Simulation summary

r2SCAN+rVV10 run on KGaSb4 (space group Pnma) finished: K0 = 26 GPa
r²SCAN run on Co2Ge3 (space group C2/c) (remark: metallic, and in good metals electrons carry most of the heat) finished: B/G ratio = 1.97, longitudinal speed of sound = 5.38 km/s, transverse speed of sound = 2.96 km/s, average sound speed v_avg = 3.30 km/s, TD = 401 K, minimum lattice contribution to the thermal conductivity = 1.1 W m-1 K-1
r2SCAN+rVV10 run on Cs3PaSe8 (space group I-42m) finished: energy separation between the two highest valence bands = 0.30 eV
r²SCAN run on PtInSn (space group F-43m) finished: volume = 22.1 Å³/atom
r²SCAN run on CaBe2Ge2 (space group P4/nmm) finished: bare intraband plasma frequency ħω_p = 5.34 eV, unscreened plasma energy (minimum over polarisation directions) = 1.81 eV, lowest plasmon frequency = 15.57 eV, solar absorptance at zero transmittance = 48 %, luminous transmittance of a 10 nm thick film = 38 %, width of the hyperbolic region = 0.28 eV
r2SCAN+rVV10 run on Cs2CeSc2S6 (space group C2/m) finished: hole mass along the a-axis = 0.81 mₑ, hole effective mass along b = 1.1 mₑ
r2SCAN+rVV10 run on C4H4N6S4Zn (space group P212121) finished: zz component of the Zn electric-field-gradient tensor in its principal axis system = -3.02 ×10²¹ V/m², Zn quadrupolar asymmetry parameter ηQ = 0.97, Zn NQCC (absolute value) = 8.90 MHz, highest nuclear quadrupole resonance frequency of zinc = 2.37 MHz
r²SCAN run on LaIr2Ge2 (space group P4/nmm) (remark: metallic, and in good metals electrons carry most of the heat) finished: carrier thermal conductivity at 300 K according to the Wiedemann–Franz law = 15 W m-1 K-1, B/G ratio = 2.83, longitudinal speed of sound = 4.48 km/s, transverse speed of sound = 2.19 km/s, average sound speed v_avg = 2.47 km/s, TD = 276 K, minimum lattice contribution to the thermal conductivity = 0.70 W m-1 K-1
r²SCAN run on Gd4RhCd (space group F-43m) finished: volume = 26.9 Å³/atom
r2SCAN+rVV10 run on BeBr2 (beryllium bromide) (space group Ibam) finished: average electron effective mass = 0.55 mₑ
r2SCAN+rVV10 run on C9H20Cl2O4Ti (space group P-1) finished: O 2p electron count per atom (filled states) = 4.7, centre of gravity of the occupied O 2p states with respect to the top of the valence band = -3.57 eV, Cl 3p electron count per atom (filled states) = 5.5, centre of gravity of the occupied Cl 3p states with respect to the top of the valence band = -1.38 eV
r²SCAN run on Ta2Ru3Ga (space group Cmmm) finished: color coordinate L* = 77, CIELAB red-green coordinate a* = 1, yellowness (b*) = -5, CIELAB chroma C* = 5
r²SCAN run on YMoB3 (space group P21/m) finished: DOS(EF) = 0.20 per eV per atom
r²SCAN run on CuScS2 (space group R3m) finished: volume = 18.5 Å³/atom [observed: CuScS2 (P3m1): volume 18.40 Å³/atom (diffraction)]
r²SCAN run on Zr5Si2Te2 (space group Cmce) finished: σ_abs/V for a small spherical nanoparticle in water at λ = 400–700 nm = 16 μm²/μm³, σ_abs/V for a small spherical nanoparticle in water at λ = 700–1350 nm = 5.6 μm²/μm³
r²SCAN run on PdAuO2 (space group C2/m) finished: reflectivity at 450 nm = 28 %, reflectivity at 550 nm = 36 %, reflectivity at 633 nm = 39 %, reflectivity at 650 nm = 39 %
r2SCAN+rVV10 run on C15H14BrN (space group Cc) finished: Br NQCC (absolute value) = 542 MHz, highest nuclear quadrupole resonance frequency of bromine = 272 MHz
r²SCAN run on Rh3BiH (space group Pm-3m) finished: distance between the nearest rhodium and hydrogen atoms = 2.02 angstrom, distance between the nearest rhodium and bismuth atoms = 2.86 angstrom
r²SCAN run on Sc5Pd6Zn (space group Immm) finished: distance between the nearest scandium and palladium atoms = 2.75 angstrom, distance between the nearest palladium and zinc atoms = 2.82 angstrom
r²SCAN run on SmCoSb2 (space group P4/nmm) (remark: 4f moments left out) finished: logarithmic volume derivative of the magnetic moment = 1.18, incompressibility K = 75.0 GPa
r2SCAN+rVV10 run on C6H12MnN8O4 (space group P-1) finished: largest sphere-integrated spin magnetisation = 4.08 μB
r²SCAN run on Ni5Rh2Pd2 (space group P-1) finished: zz component of the Rh electric-field-gradient tensor in its principal axis system = 0.55 ×10²¹ V/m², Rh quadrupolar asymmetry parameter ηQ = 0.76, zz component of the Pd electric-field-gradient tensor in its principal axis system = 0.68 ×10²¹ V/m², Pd quadrupolar asymmetry parameter ηQ = 0.37, Pd NQCC (absolute value) = 10.9 MHz, highest nuclear quadrupole resonance frequency of palladium = 3.18 MHz
r²SCAN run on ScZrAs2 (space group R-3m) (remark: metallic, and in good metals electrons carry most of the heat) finished: B/G ratio = 1.63, longitudinal speed of sound = 5.80 km/s, transverse speed of sound = 3.37 km/s, average sound speed v_avg = 3.74 km/s, TD = 408 K, minimum lattice contribution to the thermal conductivity = 0.94 W m-1 K-1
r2SCAN+rVV10 run on beta-polonium finished: density of states at the Fermi level with spin-orbit coupling = 0.57 per eV per atom
r²SCAN run on V7Au (space group I4/mmm) finished: average QTAIM charge of V = 0.27 e, average QTAIM charge of Au = -1.92 e
r2SCAN shifted to the HSE06 gap run on LaErO3 (space group Pnma) finished: zero-frequency electronic refractive index = 1.97, electronic part of the relative permittivity (εel) = 3.88, refractive index at 589 nm = 2.00, birefringence Δn at long wavelengths = 0.046, double refraction for 589 nm light = 0.049, Abbe value = 46
r2SCAN+rVV10 run on ZnIn2Te3Se (space group P1) finished: centre of gravity of the occupied Te 5s states with respect to the top of the valence band = -10.80 eV, Te 5p electron count per atom (filled states) = 4.5, centre of gravity of the occupied Te 5p states with respect to the top of the valence band = -2.21 eV, Se 4p electron count per atom (filled states) = 4.7, centre of gravity of the occupied Se 4p states with respect to the top of the valence band = -2.67 eV
r2SCAN+U run on ZnNiO(AsO4) (space group Pnma) finished: Ni NQCC (absolute value) = 10.1 MHz, highest nuclear quadrupole resonance frequency of nickel = 5.31 MHz, zz component of the As electric-field-gradient tensor in its principal axis system = -2.67 ×10²¹ V/m², As quadrupolar asymmetry parameter ηQ = 0.13, As NQCC (absolute value) = 20.1 MHz, highest nuclear quadrupole resonance frequency of arsenic = 10.1 MHz
r²SCAN run on BaRhPdSn2 (space group I-4m2), 119Sn Mössbauer spectrum finished: isomer shift (IS) at the Sn site relative to CaSnO3 or SnO2 = 1.90 mm/s, ΔEQ(Sn) = -1.01 mm/s, zz component of the Sn electric-field-gradient tensor in its principal axis system = 11.4 ×10²¹ V/m², Sn quadrupolar asymmetry parameter ηQ = 0.64
r²SCAN run on VW2Al (space group P42/mmc) finished: color coordinate L* = 80, CIELAB red-green coordinate a* = 0.00, yellowness (b*) = -1, CIELAB chroma C* = 1
r²SCAN run on Ti6IrSe2 (space group P-62m) finished: elastic constant C11 = 244 GPa, elastic constant C12 = 112 GPa, elastic constant C13 = 101 GPa, elastic constant C33 = 222 GPa, elastic constant C44 = 83.5 GPa
r2SCAN+U run on YbU(BO3)2 (space group R-3) finished: net spin moment = 0.20 μ_B/atom